Computed values

As measured, S1 Se1 Sn1 (alloy, P-3m1) has a band gap of 1.59 eV (nanostructure, diffuse reflectance). When the As_Se defect (site 2 of 2) in monoclinic S1 Se1 Sn1 (C2) (1 out of 8) is calculated with HSEsol, the calculated largest energy gap near the Fermi level is 0.439 eV, the calculated energy gap between occupied and unoccupied states is 0.439 eV, the net magnetic moment of the simulation cell (spin only) is 1 μ_B and the maximum spin magnetic moment on a single atom is 0.294 μ_B.